LMBJ gives AgAlTe2 (silver aluminum telluride) (I-42d) (under an applied pressure of 4.5 GPa) a theoretical energy band gap of 2.31 eV. When AgAlTe2 (I-42d) at ambient pressure is measured, the band gap is 2.35 eV. r²SCAN predicts that MoMnBr5 (C2/c) has a theoretical energy band gap of 1.31 eV. HSE gives S2 Se2 Sn7 Te3 (C2/m) (at the lattice parameters of Pb7S2Se2Te3) a theoretical energy band gap of 0.18 eV. EV93 gives Ba1 Ca3 Se4 (P4/mmm) a theoretical energy band gap of 2.44 eV. WC predicts that CdGeCl6 (R-3) (on the lattice of CdSnCl6) has a theoretical energy band gap of 1.39 eV. GGA-PBEsol predicts that Ga1 N2 Sb1 (P-3m1) has a theoretical energy band gap of 0.00 eV. GGA-PBEsol predicts that Ir1 Mo2 Pt5 (Amm2) ((001) plane strained biaxially by +2%) has a theoretical energy band gap of 0.00 eV. WC gives O4 V1 W1 (I41md) a theoretical energy band gap of 0.00 eV. MVS predicts that Au1 Ba1 Sn3 (I4mm) has a theoretical energy band gap of 0.00 eV. r²SCAN predicts that Co8 Sc1 Zr3 (R3m) has a theoretical energy band gap of 0.00 eV. HSE predicts that Ge5 Ni4 V2 (Ibam) (-1% [100] uniaxial strain) has a theoretical energy band gap of 0.00 eV. r²SCAN+SOC gives Pb1 Sn2 Ti3 Zr3 (P-62m) a theoretical energy band gap of 0.00 eV. PBEsol+D3 gives Br1 La1 O2 Sr1 (I4mm) a theoretical energy band gap of 2.95 eV. vdW-DF-cx predicts that HfRu3N4 (C2/m) has a theoretical energy band gap of 0.00 eV. PBEsol+D3 predicts that Mg1 S6 Se1 Zn6 (R3m) has a theoretical energy band gap of 1.77 eV. LDA predicts that 4H-SiC (P63mc) (+2.4% shear strain between [1-100] and [0001]) has a theoretical energy band gap of 2.07 eV. Experimentally, unstrained SiC (4H, P63mc) has a band gap of 3.23 eV (300 K).